When PbRuTeO6 in P312 (at 5 GPa) is calculated with vdW-DF2, the magnetization M is 0.22 Bohr magnetons per atom.
When L10-ordered MnIr (applied [110]–[001] shear of +5.4%) is calculated with mBEEF, the magnetization M is 0.00 Bohr magnetons per atom.
We ran r²SCAN on tetragonal intermetallic CrCoPt2 in #123 and found that its magnetization M is 1.36 Bohr magnetons per atom.
We ran vdW-DF2 on tetragonal intermetallic PdNi8 in #139 and found that its magnetization M is 0.60 Bohr magnetons per atom.
When rhombohedral intermetallic BaIr in #166 (under 6 GPa pressure) is calculated with r2SCAN+SOC (remark: doubtful), the magnetization M is 0.00 Bohr magnetons per atom.
When 2H-VTe2 is calculated with HSE06+D3(BJ), the magnetization M is 0.33 Bohr magnetons per atom.
We ran r2SCAN+rVV10 on orthorhombic CoMn3B2 (cobalt manganese boride) in #42 and found that its magnetization M is 1.29 Bohr magnetons per atom.
We ran GGA-PBEsol on monoclinic intermetallic Ni2MnCu in #15 (remark: not the ground state) and found that its magnetization M is 1.06 Bohr magnetons per atom.
When rhombohedral intermetallic MnCo4Ga3 in #166 ((0001) plane strained biaxially by -2.4%) is calculated with r2SCAN+rVV10, the magnetization M is 0.69 Bohr magnetons per atom.
We ran r²SCAN on L10 FePt in P4/mmm and found that its magnetization M is 1.78 Bohr magnetons per atom. When it is measured, the net moment is 1.7 μB/atom.
When CaCo2O6 in P-31m is calculated with GGA-PBEsol, the magnetization M is 0.44 Bohr magnetons per atom.
We ran optB86b-vdW on Fe5Ru in C2/m and found that its magnetization M is 2.08 Bohr magnetons per atom.
When L12 Pd3Fe (under biaxial strain of +4.5% in the (110) plane, other dimensions fixed) is calculated with OFR2, the magnetization M is 1.08 Bohr magnetons per atom. Measurements on unstrained Pd3Fe (Cu3Au type, Pm-3m) find a saturation moment per atom of 1.1 μB (atomically ordered, low temperature).
When La2InFeO6 in R-3 is calculated with HISS (remark: not the ground state), the magnetization M is 0.50 Bohr magnetons per atom.
When rhombohedral Mo2Mn3Si (molybdenum manganese silicide) in #166 is calculated with r2SCAN+rVV10, the magnetization M is 0.84 Bohr magnetons per atom.
When triclinic CrZnP2O7 in #1 is calculated with HSE, the magnetization M is 0.36 Bohr magnetons per atom.